Computed values

PBEsol run on ThCr2Si2-type BaPd2As2, in the BaNi2As2 lattice finished: density of states at the Fermi energy = 0.862 states/eV per atom
PBE+U run on Li4TaFe3O8 (P2, no. 3) finished: cell volume per atom = 9.9 Å³ per atom
vdW-DF run on Ge2SSe (Pmn21, no. 31) (remark: doubtful) finished: electron band mass = 0.35 m₀
MACE-MPA-0 (machine-learned potential) run on Ga2Al2N3P (Cm, no. 8) finished: lowest optical phonon frequency at Γ (imaginary shown as negative) = 127.1 cm^-1
r²SCAN run on Ti4W3IrSi8 (Pm) finished: cell volume per atom = 14.3 Å³ per atom
PBE run on Ba3Cd2As4 (C2/m, no. 12), +1% equibiaxial strain in (100) finished: a-axis lattice constant = 17.21 Å, unit-cell parameter b = 4.692 Å, unit-cell edge length c = 7.477 Å, mass density = 5.573 g/cm^3, mean distance to the closest neighbouring atom = 2.933 Å, shortest Ba–neighbor distance in the first coordination shell = 3.290 Å [lab value: Ba3Cd2As4 (C2/m): a = 17.089, b = 4.608, c = 7.304 Å (single crystal, 296 K, single-crystal X-ray diffraction, on the paper's own axes)]
PET-OMat-S (machine-learned potential) run on Nb3Mn8Al (P3m1, no. 156) finished: cell volume per atom = 12.9 Å³ per atom
WC run on HoPtBi (P42/mmc, no. 131) finished: net magnetic moment μ = 1.19 Bohr magnetons per atom
HSE03 run on TaNbV2O10 (Pm, no. 6) finished: calculated direct band gap = 2.931 eV
PBE run on Zn2Hg2S3Se (Pmm2), -1.6% uniaxial strain along [100] (remark: doubtful: the gap is so narrow that the bands may be inverted) finished: hole eff. mass (directional harmonic avg.) = 0.112 m₀
rev-vdW-DF2 run on WSnTe4 (P3m1, no. 156) finished: cell volume per atom = 29.9 Å³ per atom
PBEsol run on AgCu2Au (P3m1, no. 156), in the AgCu2In lattice finished: mean magnitude of the group velocity on the Fermi surface = 10.62 10⁵ m/s
PBEsol run on Mg3Zn2CdS3Se3 (P31m) finished: static dielectric constant = 8.5
r²SCAN run on HfTiSi2 (Cmmm, no. 65), under 5 GPa pressure (remark: doubtful) finished: mean magnitude of the group velocity on the Fermi surface = 4.500 10⁵ m/s
LDA run on BaCaPd4Bi4 (I4/mmm, no. 139) (remark: doubtful: it includes the strain energy of another functional's geometry) finished: ΔEf = -0.41 eV atom⁻¹
PBE+D3(BJ) run on Ru2ClBr5 (Amm2, no. 38) finished: maximum first-shell Br–neighbour separation r_max = 2.500 Å
PBEsol run on sillimanite (Al2SiO5) (Pnma), +2% uniaxial strain along [001] (remark: doubtful) finished: hole eff. mass (directional harmonic avg.) = 2.453 m₀
WC run on GdInN2 (R-3m), +3% biaxial strain in the (0001) plane finished: net magnetic moment μ = 1.75 Bohr magnetons per atom
PBEsol run on CaCdAsI (Pmm2, no. 25), +1% [001] uniaxial strain finished: cell volume per atom = 37.3 Å³ per atom
PET-MAD-S 1.6 (machine-learned potential) run on perovskite SrTaNO2 (I4/mcm), +2.4% biaxial strain in the (001) plane finished: energy relative to the unstrained structure = 15.32 meV per atom, ⟨σ∥⟩ (tension positive) = 7.638 GPa
PBE run on LuPrSn6 (P4/mmm) finished: a-axis lattice constant = 4.743 Å, unit-cell edge length c = 9.359 Å, mass density = 8.110 g/cm^3, mean distance to the closest neighbouring atom = 3.309 Å, shortest Sn–neighbor distance in the first coordination shell = 3.294 Å, maximum first-shell Sn–neighbour separation r_max = 3.370 Å
PBEsol run on WMoO6 (Pmm2), -2% biaxial strain in the (010) plane finished: maximum first-shell Mo–neighbour separation r_max = 1.896 Å, strain perpendicular to the (010) plane = 0.695 %
PET-OMat-S (machine-learned potential) run on CoAg2Cu (Pmm2, no. 25), -3% equibiaxial strain in (001) finished: cell volume per atom = 14.5 Å³ per atom
PBEsol run on SnSiC2 (P-4m2), +1.5% biaxial strain in the (110) plane finished: cell volume per atom = 13.1 Å³ per atom
rigid-ion Morse (force field) run on brookite TiO2 (Pbca) finished: cell volume per atom = 10.8 Å³ per atom [lab value: volume 10.72 Å³/atom (diffraction)]
revTPSS run on SiSn (Fm-3m, no. 225) finished: density of states N(E) averaged over approximately EF ± 0.2 eV = 0.527 states/eV per atom, mean magnitude of the group velocity on the Fermi surface = 12.95 10⁵ m/s
PBEsol run on HgAlGaS4 (P2, no. 3), shear strain of +4.5% between the [010] and [100] directions finished: energy relative to the unstrained structure = 4.606 meV per atom, σ_shear = 1.479 GPa
r2SCAN+rVV10 run on Pb4S2SeTe (Pm, no. 6), (100) plane strained biaxially by +2.25%, remaining dimensions unchanged finished: electron band mass = 0.30 m₀
MACE-MPA-0 (machine-learned potential) run on sphalerite (ZnS) finished: energy relative to the P63mc phase = -3.07 meV per atom
HSE06@PBE run on PbZrO3 (P4mm, no. 99) finished: calculated band gap Eg = 3.16 eV
PW91 run on antiperovskite Ca3PbO, under 1 GPa pressure finished: cell volume per atom = 22.7 Å³ per atom [lab value: Ca3PbO (Pm-3m) at ambient pressure: volume 22.77 Å³/atom (diffraction)]
PBE+U run on Eu2Os2RuGa10 (P4/mbm, no. 127) finished: cell volume per atom = 17.9 Å³ per atom